1. hexagonal Ru₂Rh (P6₃/mmc): r2SCAN e-ph resistivity at 300 K (I ∥ ab) 8.654 uOhm cm, ρ_ph(300 K) along c 9.418 uOhm cm, total EPC strength λ 0.463, 300 K electron mean free path 6.448 nm
2. trigonal Hg₅MnSe₂Te₄ (P3m1): vdW-DF-cx (remark: not the ground state) theoretical bandgap energy 0.00 eV
3. tetragonal ReAlSi (P4/nmm): PBEsol cell volume per atom 13.5 Å³ per atom
4. rhombohedral In₆AlAs₆Bi (R3m): r2SCAN calculated density 5.627 g cm⁻³, avg. NN distance r_NN 2.642 Å, cell parameter a 4.332 Å, lattice parameter c 74.86 Å, mean bond length between the Bi site and its 4 nearest neighbours 2.796 Å
5. Al2AsSb (R3m), -1% uniaxial strain along [11-20]: r2SCAN cell parameter a 4.191 Å, lattice parameter c 20.63 Å, calculated density 4.004 g cm⁻³, avg. NN distance r_NN 2.514 Å, smallest first-neighbour distance of arsenic 2.463 Å, largest As–ligand distance in the first coordination shell 2.532 Å
6. tetragonal BaCu₂BP (I4mm): SevenNet-l3i5 (machine-learned potential) ΔE_f -0.10 eV/atom
7. monoclinic PbCdSn₂Se₄ (C2/m): r2SCAN ΔE_f -0.53 eV/atom
8. hexagonal boron nitride (BN) (P6̄m2), +1% uniaxial strain along [0001]: SCAN+rVV10 theoretical bandgap energy 4.83 eV [experiment: unstrained BN (P-6m2): optical gap = 6.04 eV (deep-UV cryogenic micro-photoluminescence of the exciton)]